Formula	Symmetry	System	observed	Theory	Remark	Result
Sr2Pd4GeBi3	P-4m2	neutral Pd_Bi center (5-fold site), calculated in a cell of 30 atoms	-	r²SCAN	-	mean outward shift of the defect site's first shell of neighbours -0.156 Å; largest shift of a host atom 0.254 Å
YbCu4Al8	Immm	-	-	HSE06	-	density of states within about 0.4 eV of the Fermi level 0.195 states/eV per atom
Fe4Co3Pd	I4/mmm	Rh_Co center (next to 4 Co and 8 Fe), 1/12 substitution	-	PBEsol	-	lattice constant a 3.891 Å; lattice constant c 12.39 Å; mean distance from the doped site to its 12 nearest neighbours 2.592 Å; change in volume per atom 1.238 %
Ta5Ru (110) surface	C2/m	9.2 Å thick film	-	r²SCAN	-	mean distance to the nearest neighbour 2.655 Å; distance between the film's outermost nuclei 7.924 Å; shortest distance between two atoms 2.545 Å
NbC2	P6_3/mmc	-	-	PET-OMAD-S (machine-learned potential)	doubtful: it relaxed to a cell whose proportions differ from the given one's by over 8%	formation energy 0.7 eV per atom
SrAg2S2 (0001) surface	P-3m1	13.8 Å thick film	-	HLE17	-	theoretical band gap 1.9 eV
W7Ag (010) surface	Cmmm	6.6 Å thick film	-	PBEsol	-	surface energy 3.2 J/m²
TiPdGe	P-62m	-	a = 6.603, c = 3.7 Å (293 K, diffraction)	r²SCAN	-	lattice constant a 6.595 Å; lattice constant c 3.721 Å
Sc2O (11-20) surface	P-3m1	8.0 Å thick film	-	PBEsol	-	work function 3.2 eV
TeS	P2_12_12_1	neutral S_Te center (site 1 of 2), calculated in a cell of 32 atoms	-	r²SCAN+rVV10	-	theoretical widest gap near the Fermi level 1.062 eV; theoretical gap between filled and empty levels 1.062 eV
PbO2	Pnma	Cd_Pb center, doped with 6.25% cadmium	-	HSE12s	-	density of states within about 0.4 eV of the Fermi level 0.141 states/eV per atom
Pb4SnSe4Te	Cm	neutral Va_Pb center (site 4 of 4), supercell size: 30 atoms, reference: pure elements	-	PBEsol	-	formation energy 1.7 eV